Calculated properties

| crystal | system | functional | cell parameter along the c axis [Å] | calculated density [g/cm³] | mean nearest-neighbor separation [Å] | minimum distance from La to its nearest neighbors [Å] | longest La–neighbour distance in the first coordination sphere [Å] | average Poisson strain [%] | expt. |
|---|---|---|---|---|---|---|---|---|---|
| rhombohedral perovskite LaGaO3 | +3.6% uniaxial strain along [1-100] | r2SCAN | 13.27 | 7.119 | 2.064 | 2.425 | 2.447 | -0.994 | unstrained LaGaO3 (R-3c): a = 5.543, c = 13.433 Å (diffraction); unstrained LaGaO3 (perovskite, Pnma): density 7.208 g/cm³ (from unit-cell volume) |